DFT results

Cu2AgFe in I-4m2; GGA-PBEsol; ΔHf 0.29 eV atom⁻¹
MoCdF6 in R-3; GGA-PBEsol; volume 15.4 Å^3/atom
Rb2CdGeTe4 in I-42m; GGA-PBEsol; calculated energy band gap 0.50 eV
SnZrTiS6 in R-3, R-3 ordering, 0% unlike pairs; rev-vdW-DF2; energy relative to the R3 ordering -7.278 meV atom⁻¹
Zn2Hg3Mg2Te7 in R3m; HSE; calculated energy band gap 0.93 eV
insizwaite (Bi2Pt); rev-vdW-DF2; volume 27.0 Å^3/atom [experiment: volume = 25.09 Å³/atom (diffraction)]
GaMn3Hf2 in R-3m, at 10 gigapascals; GGA-PBEsol; DOS near EF (about ±0.2 eV) 0.909 states/eV per atom
TaLi7O6 in R3, (10-10) biaxial strain, ε = -0.5%; r²SCAN; hole conductivity effective mass (directional harmonic mean) 1.202 m_e; E_strained − E_unstrained 0.486 meV atom⁻¹; mean biaxial stress (tension positive) -1.024 GPa